r2SCAN+U predicts that V$_{3}$CrZn$_{4}$Mg$_{24}$O$_{32}$ in P4/mmm has a mean atomic volume of 9.5 A^3/atom. r2SCAN+rVV10 gives the (11-20) surface of YGaF6 in R-3 a surface energy σ of 0.93 J m⁻². r2SCAN+rVV10 predicts that SiNF in R3m has a modulus of elasticity in shear of 48 GPa and a Young modulus of 122 GPa. r2SCAN meta-GGA predicts that TiScN$_{2}$(10$\bar{1}$4) surface in R$\bar{3}$m has a surface energy σ of 1.41 J m⁻². As measured, Al2O3 (corundum (alpha), R-3c) has an optical gap of 8.8 eV (300 K, optical spectroscopy). HSE06 hybrid DFT gives theta-Al$_{2}$O$_{3}$ in C2/m a calculated smallest direct gap of 6.88 eV. r2SCAN meta-GGA predicts that Hf$_{2}$C(01$\bar{1}$2) surface in P$\bar{3}$m1 has a work function of 3.39 eV. Measurements on Y2Ir2O7 (Fd-3m) find a band gap of 0.4 eV (optical conductivity at low temperature). r2SCAN+DMFT at 1000 K with no U on the anions predicts that Y2Ir2O7 in Fd-3m (double counting: following, kelvin: 1000, wavelength: 633) has a paramagnetic gap from the DMFT optics calculation of 0.0 eV and a reflectance at a wavelength of 633 nm from dynamical mean-field theory of 10 %. r2SCAN+rVV10 gives Rb2CO3 in P21/c a magnetic moment of 0.00 μ_B/atom. r2SCAN meta-GGA predicts that omega-Al$_{7}$Cu$_{2}$Fe(101) surface (no spin) has a work function of 4.06 eV. HSE06 hybrid DFT gives CaBe11Se12 in P-31m a calculated bandgap energy of 0.98 eV. r2SCAN meta-GGA gives InNi$_{2}$Sm$_{2}$ in Cmmm a D$_{calc}$ of 8.33 g cm⁻³, a formation energy with respect to competing phases of -30 meV/atom and a N(E$_{F}$) of 0.56 per eV per atom. When Nb4N5 (I4/m) is measured, the volume is 11.28 Å³/atom (diffraction). r2SCAN meta-GGA predicts that Nb$_{4}$N$_{5}$ in I$\bar{4}$m2 has a mean atomic volume of 10.5 A^3/atom. r2SCAN meta-GGA predicts that Zn$_{23}$Pd$_{3}$ in Pm has a mean atomic volume of 14.0 A^3/atom. r2SCAN meta-GGA gives Ga$_{3}$PtNi$_{2}$(101) surface in P2$_{1}$2$_{1}$2$_{1}$ (no spin) a surface energy σ of 1.53 J m⁻². r2SCAN meta-GGA predicts that Pd$_{2}$Ta in I4/mmm has a modulus of elasticity in shear of 63 GPa and a Young modulus of 174 GPa. HSE06 hybrid DFT gives V$_{2}$ZnO$_{6}$ in C2/m a magnetic moment of 0.00 μ_B/atom.